First-principles data

crystal  space group  system  measured  theory  remark  result
ordered GaP₀.₇₅As₀.₂₅  P4̄m2, no. 115  (001)-plane biaxial strain: -0.8%  -  GFN1-xTB (tight binding)  -  minimum optical phonon frequency ω_min at the Γ point (imaginary modes negative) 65.14 cm^-1
CdGePSb  R3m, no. 160  constrained to the CdGePAs lattice  -  DFT (r2SCAN)  -  average band velocity magnitude at E_F 4.116 10⁵ m/s
LaFe₂AsN  Cmcm, no. 63  (100)-plane biaxial strain: +2%  -  DFT (PBEsol)  -  density of states N(E) averaged over approximately E_F ± 0.2 eV 0.625 states/eV per atom; avg. in-plane stress (+ = tension) 5.423 GPa
MnFePtNi₉  P3m1, no. 156  (0001)-plane biaxial strain: -2.4%  -  DFT (PBEsol)  -  unit-cell parameter a 4.884 Å; c-axis lattice parameter 6.220 Å; ρ 10.78 g/cm^3; avg. NN distance r_NN 2.431 Å; minimum first-shell distance around Ni 2.419 Å; first-shell Ni bond distance (max.) 2.552 Å
Sn3PtS8  P-3m1  -  -  rVV10  -  electron effective mass 0.56 m_0
Ti₂Ga  P6₃/mmc, no. 194  -1% uniaxial deformation along [112̄0]  -  DFT (PBEsol)  -  density of states N(E) averaged over approximately E_F ± 0.2 eV 1.143 states/eV per atom; ΔE vs. the undeformed cell 0.643 meV per atom; uniaxial stress σ (positive in tension) -1.647 GPa
WMoS3Se  P3m1  -1.5% uniaxial strain along [1-100]  -  PBE+D3(BJ)  -  unit-cell parameter a 3.149 Å; c-axis lattice parameter 24.60 Å; ρ 7.089 g/cm^3; avg. NN distance r_NN 2.414 Å; minimum first-shell distance around W 2.395 Å; first-shell W bond distance (max.) 2.527 Å
B2 TiNi  Pm-3m  at 7.5 GPa  -  PET-MAD-S 1.6 (machine-learned potential)  -  enthalpy difference with respect to the P6̄m2 structure -221.2 meV per atom
columbium  -  -  volume = 18.07 Å³/atom (diffraction)  DFT (LDA)  -  V/N 17.1 Å3/atom
ordered Ga₀.₂₅Al₀.₇₅N  P3m1, no. 156  (0001)-plane biaxial strain: -1.5%  -  PW91  -  V/N 10.7 Å3/atom
Sc₃GaAlN₅  Cm, no. 8  -  -  DFT (LDA)  doubtful: it includes the strain energy of another functional's geometry  enthalpy of formation -1.77 eV per atom
delafossite-type copper tantalum nitride  -  (0001)-plane biaxial strain: -2.4%  -  DFT (PBEsol)  -  ΔE vs. the undeformed cell 19.80 meV per atom; avg. in-plane stress (+ = tension) -10.49 GPa
Ga₃P₂As  P3m1, no. 156  under +4.5% shear between [112̄0] and [0001]  -  HSE06@PBE  -  computed VBM–CBM gap 1.75 eV
KLiTe  P4/nmm  +3% biaxial strain in the (001) plane  unstrained KLiTe (P4/nmm): volume = 30.12 Å³/atom (diffraction)  rev-vdW-DF2  -  V/N 30.4 Å3/atom
Sr₂Pb₂As₃Cl₃  Cm, no. 8  -  -  DFT (PBE)  -  ρ 5.221 g/cm^3; avg. NN distance r_NN 2.898 Å; unit-cell parameter a 15.76 Å; b 4.404 Å; c-axis lattice parameter 9.299 Å; conventional-cell β 114.9 °
Ni₃Cu₃Sn₂  Pm, no. 6  +1.5% uniaxial deformation along [001]  -  DFT (PBEsol)  -  V/N 13.1 Å3/atom
Ta3W2C5  Immm  -0.5% biaxial strain in the (001) plane  -  MACE-MPA-0 (machine-learned potential)  -  ΔE vs. the undeformed cell 1.103 meV per atom; avg. in-plane stress (+ = tension) -3.260 GPa
NiZnGa2  P-3m1  -  -  DFT (PBEsol)  -  N(E_F) 0.498 states/eV per atom; average band velocity magnitude at E_F 8.056 10⁵ m/s
FePtGe₂  P2₁, no. 4  (001)-plane biaxial strain: +1.2%  -  PET-OMat-S (machine-learned potential)  -  V/N 14.9 Å3/atom
WMo4C5  Amm2  -1.6% biaxial strain in the (001) plane  -  DFT (PBEsol)  -  first-shell W bond distance (max.) 2.170 Å; ε_zz (z normal to the (001) plane) 1.008 %
Ta4OsFe2Ir  R-3m  -1.2% uniaxial strain along [0001]  -  DFT (PBE)  -  V/N 15.5 Å3/atom
TiIn  Pm3̄m, no. 221  -  -  DFT (PBE)  doubtful  net magnetic moment μ 0.24 μB per atom
Au₂CuClBr₂  P3m1, no. 156  -  -  DFT (LDA)  -  minimum optical phonon frequency ω_min at the Γ point (imaginary modes negative) -61.40 cm^-1
HfNbO₄  R3̄m, no. 166  +3.6% uniaxial deformation along [0001]  -  CHGNet 0.3.0 (machine-learned potential)  -  ΔE vs. the undeformed cell 5.648 meV per atom; uniaxial stress σ (positive in tension) 4.077 GPa